First-principles data

When LaAgSi in I41md (on the lattice of LaZnSi) is calculated with TASK, the electronic DOS in a window of about ±0.2 eV centered on the Fermi energy is 0.503 states/eV per atom.
When ZnSnF₆ in R3̄ is calculated with M06-2X, the calculated E_g^dir is 8.107 eV.
When Zr₂MoCu in Fm3̄m is calculated with PBEsol, the C44 is 65.22 GPa, the polarization-averaged intraband plasma energy is 4.929 eV, the direction-averaged ρλ is 9.795 10⁻¹⁶ Ω m², the isotropic Poisson ratio (VRH) is 0.336, the longitudinal acoustic velocity (polycrystalline average) is 5.221 km/s and the transverse sound velocity v_t of the polycrystalline aggregate is 2.595 km/s.
Measurements on Te (P3121) find a highest zone-centre phonon of 141.1 cm⁻¹ (hexagonal (trigonal) tellurium, Raman). When Te in P3₁21 is calculated with PBEsol+D3 (remark: doubtful: it relaxed to a cell whose proportions differ from the given one's by over 8%; without LO-TO splitting), the top zone-centre optical mode is 128 cm⁻¹.
We ran optB86b-vdW on Y₃InS in Pm3̄m and found that its ΔH_f is -1.0 eV per atom.
When VSi₅C₆ in P3m1 is calculated with r2SCAN+D3(BJ)-ATM, the electronic DOS in a window of about ±0.4 eV centered on the Fermi energy is 0.129 states/eV per atom, the near-E_F spin polarization is 57.82 % and the maximum spin magnetic moment on a single atom is 0.773 μ_B.
We ran r2SCAN on HfV2C2 in R-3m and found that its basal-plane resistivity due to electron-phonon scattering at 300 K is 19.98 μΩ cm, its phonon-induced electrical resistivity in the c direction at 300 K is 24.99 μΩ cm, its electron-phonon coupling strength λ is 0.235 and its electron mean free path at 300 K is 9.744 nm.
When GeP in R3m is calculated with LDA, the electronic DOS in a window of about ±0.2 eV centered on the Fermi energy is 0.094 states/eV per atom.
When Al₄N₃P in Cm is calculated with HSE06, the calculated band gap is 1.2 eV.
We ran r2SCAN+D3(BJ) on trigonal Se (under biaxial strain of -3% in the (0001) plane, other dimensions fixed) (remark: doubtful: two programs disagree under rev-vdW-DF2) and found that its mean NN distance is 2.390 Å, its min. Se–1NN distance is 2.390 Å and its maximum first-shell Se–neighbour separation r_max is 2.390 Å.
When Hf2CrIn in P4/mmm is calculated with HSE06, the electronic DOS in a window of about ±0.2 eV centered on the Fermi energy is 0.368 states/eV per atom, the average Fermi velocity is 4.570 10⁵ m/s, the polycrystalline shear modulus in the Voigt-Reuss-Hill approximation is 44.10 GPa, the Young's modulus (Voigt–Reuss–Hill average) is 118.4 GPa, the C11 is 225.8 GPa and the C12 is 73.97 GPa.
When Ba₂GaSi in Amm2 is calculated with r2SCAN, the electronic DOS in a window of about ±0.2 eV centered on the Fermi energy is 0.681 states/eV per atom, the average Fermi velocity is 2.488 10⁵ m/s, the polarization-averaged intraband plasma energy is 2.088 eV and the direction-averaged ρλ is 31.53 10⁻¹⁶ Ω m².
When PtPdNi₄ in F4̄3m is calculated with HSE06, the average volume per atom is 12 Å3/atom.
When AlSe in Pnnm is calculated with PBEsol, the average volume per atom is 26 Å3/atom.
We ran HSE06 on NbRu5Si4 in P4/mmm and found that its calculated band gap is 0.0 eV.
We ran MACE-MPA-0 (machine-learned potential) on ZnSnP₂ in P4̄m2 ((001) plane strained biaxially by +1%) and found that its average volume per atom is 24 Å3/atom.